Task: estimate the HSE12 result for orthorhombic NbMoSe4 (niobium molybdenum selenide) (space group No. 38).
Answer: calculated band gap 0.00 eV

Q: What does WC give for monoclinic Pd8Sn3 intermetallic (space group No. 12) (uniaxially strained by +4.5% along [100])?
A: The calculated band gap is 0.00 eV.

Q: What does DFT-HSE06 give for orthorhombic AlNiPdSiSr (space group No. 28) (lattice parameters set to SrNiPdGaSi values)?
A: The calculated band gap is 0.00 eV.

Q: What does DFT-HSE06 give for orthorhombic Al6As5InP2 (space group No. 44) (lattice parameters set to GaAl6P2As5 values)?
A: The calculated band gap is 1.94 eV.

Q: What does DFT (LDA) give for BiH3 (space group Ama2) (remark: doubtful: it relaxed to a cell whose proportions differ from the given one's by over 8%)?
A: The calculated band gap is 1.36 eV.

Q: What does DFT-HSE06 give for tetragonal Y4Au3Zn intermetallic (space group No. 123) (-3% biaxial strain in (001), no Poisson relaxation)?
A: The calculated band gap is 0.00 eV.

Task: estimate the DFT-r2SCAN result for hexagonal Ge4N2PbZn (space group No. 187).
Answer: calculated band gap 0.00 eV

Q: What does DFT-r2SCAN give for Cu2HfTe3 (space group C2/m) (-2.4% uniaxial strain along [100])?
A: The calculated band gap is 0.28 eV.

Task: estimate the DFT-r2SCAN result for hexagonal TaCu5 intermetallic (space group No. 189) (uniaxially strained by +1% along [0001]).
Answer: calculated band gap 0.00 eV

Task: estimate the DFT-HSE06 result for tetragonal Sr3Pb2O7 (strontium lead oxide) (space group No. 139).
Answer: calculated band gap 1.43 eV

In the lab, HfSe2 (P-3m1) shows a band gap of 1.1 eV.
Q: What does HSE06+D3 give for 1T-HfSe2 (space group P-3m1)?
A: The calculated band gap is 1.14 eV.

Task: estimate the mBEEF result for KC2N2I (space group C2/m) (+1% uniaxial strain along [010]) (remark: doubtful: differences from other cells or methods may come from unequal k-meshes, smearings or other settings).
Answer: calculated band gap 5.12 eV

Task: estimate the HSE06+D3 result for monoclinic AlSbSe (space group No. 11) (lattice parameters set to AlAsSe values).
Answer: calculated band gap 1.21 eV

Q: What does DFT-PBEsol give for FePdSe4 (space group P-1)?
A: The calculated band gap is 0.00 eV.

Q: What does DFT-HSE06 give for monoclinic CsAg2AuS2 (cesium silver gold sulfide) (space group No. 15) (lattice parameters set to RbAg2AuS2 values)?
A: The calculated band gap is 2.58 eV.

Task: estimate the DFT-HSE06 result for tetragonal scheelite BiO4V (uniaxially strained by -3% along [001]).
Answer: calculated band gap 3.32 eV